Calculated properties

| Compound | Space group | System | measured | Functional | Computed band gap [eV] |
|---|---|---|---|---|---|
| K2HfCl6 | P21/c | - | - | DFT-HSE06 | 5.67 |
| tetragonal strontium magnesium tungstate | - | start: r²SCAN | optical gap = 3.6 eV (at room temperature, from the onset of optical absorption) | GW (G0W0 from r²SCAN) | 5.04 |
| sodium hafnium selenide Na2HfSe3 | Fddd, No. 70 | - | - | r²SCAN+rVV10 | 1.93 |
| lithium thallium lanthanum chloride LiTl2LaCl6 | Fm-3m, No. 225 | - | - | DFT-HSE06 | 5.15 |
| NaTlB2S6 | P1 | start: r²SCAN | - | GW (G0W0 from r²SCAN) | 3.40 |
| F2La2OSe | R-3m, No. 166 | - | - | DD-r²SCANH with spin-orbit coupling | 4.35 |
| GeRb3S3 | C2/m, No. 12 | - | - | r²SCAN+rVV10 | 2.45 |
| calcium magnesium molybdenum oxide CaMgMo2O8 | P-3m1, No. 164 | - | - | DD-r²SCANH with spin-orbit coupling | 7.34 |